NbCu [P63/mmc] by r2SCAN+SOC → formation energy 0.56 eV/atom
Mo3Ag [Pm-3n] by r2SCAN meta-GGA → formation energy 0.43 eV/atom
Ti<sub>2</sub>HfC<sub>3</sub> [P-3m1] by PET-OMat-S (machine-learned potential) → formation energy -0.88 eV/atom
CdZnSe2 [P-4m2] by r2SCAN meta-GGA → formation energy -0.78 eV/atom
NbVN2 [P-6m2] by DFT (PBE) → formation energy -1.35 eV/atom
SnHfC<sub>2</sub> [P-4m2] by vdW-DF-cx → formation energy 0.32 eV/atom
ordered Si<sub>0.5</sub>Sn<sub>0.5</sub> [Imm2] by DFT (PBE) → formation energy 0.23 eV/atom
L21 AlCu<sub>2</sub>Zr by r2SCAN meta-GGA → formation energy -0.40 eV/atom
Hf2TiC2N [P-3m1] by DFT (PBEsol) → formation energy -1.35 eV/atom
C11b CuHf<sub>2</sub> by DFT-LDA → formation energy -0.17 eV/atom
Ta<sub>2</sub>Nb [P-3m1] by PET-OMAD-S (machine-learned potential) → formation energy -0.01 eV/atom
Sr2PbO3 [Immm] by DFT (PBE) (remark: doubtful: it includes the strain energy of another functional's geometry) → formation energy -1.95 eV/atom
Cd<sub>3</sub>V [I4/mmm] by PET-OMat-S (machine-learned potential) (remark: doubtful: it relaxed to a cell whose proportions differ from the given one's by over 8%) → formation energy 0.28 eV/atom
Cu<sub>2</sub>PtNi [I4/mmm] by DFT (PBE) → formation energy -0.06 eV/atom
Al<sub>2</sub>MoTi<sub>3</sub>N<sub>2</sub> [P3m1] by DFT-LDA (remark: doubtful: it includes the strain energy of another functional's geometry) → formation energy -1.32 eV/atom
SrSi2 [P6/mmm] by DFT (PBE) → formation energy -0.24 eV/atom [lab value: SrSi2 (I41/amd): formation enthalpy = -120.9 kJ/mol (298 K, Knudsen effusion mass spectrometry and weight loss)]
galena (PbS) [Fm-3m] by r2SCAN meta-GGA → formation energy -0.68 eV/atom [lab value: formation enthalpy = -99 kJ/mol (298 K)]
Al2PAs [R3m] by DFT (PBEsol) → formation energy -0.50 eV/atom
RuMoTi<sub>2</sub> [P4/mmm] by DFT-LDA → formation energy -0.42 eV/atom
CdMgSSe [P3m1] by MACE-MPA-0+D3(BJ) (machine-learned potential) → formation energy -0.99 eV/atom
NaCl-type scandium monosulfide by DFT (PBE) → formation energy -1.90 eV/atom [lab value: formation enthalpy = -413 kJ/mol (powder, 298 K, mass-loss Knudsen effusion)]
WHfCN [P3m1] by r2SCAN meta-GGA → formation energy -0.69 eV/atom
LiTi<sub>2</sub> [P6<sub>3</sub>/mmc] by DFT (PBE) (remark: doubtful: it includes the strain energy of another functional's geometry) → formation energy 0.40 eV/atom
In4As3Sb [I-42m] by DFT (PBEsol) → formation energy -0.16 eV/atom
BaSn [Cmcm] by DFT-LDA → formation energy -0.77 eV/atom
InGa<sub>2</sub>N<sub>3</sub> [I-4m2] by PET-OMAD-S (machine-learned potential) → formation energy -0.37 eV/atom
IrPt [P-6m2] by PET-OMat-S (machine-learned potential) → formation energy 0.16 eV/atom
ZnHgMgTe<sub>3</sub> [P3m1] by DFT-LDA → formation energy -0.42 eV/atom
3R-calcium disilicide [R-3m] by DFT (PBE) → formation energy -0.38 eV/atom [lab value: CaSi2 (6-layer polytype, R-3m): formation enthalpy = -113.4 kJ/mol (powder, 298 K, Knudsen effusion mass spectrometry and microbalance)]
MgCdTe2 [Cm] by DFT (PBEsol) → formation energy -0.60 eV/atom
Au<sub>3</sub>CsSe<sub>2</sub> [P-3m1] by DFT (PBEsol) → formation energy -0.40 eV/atom
ordered Ta<sub>0.5</sub>Nb<sub>0.5</sub>C [R-3m] by DFT-LDA → formation energy -0.66 eV/atom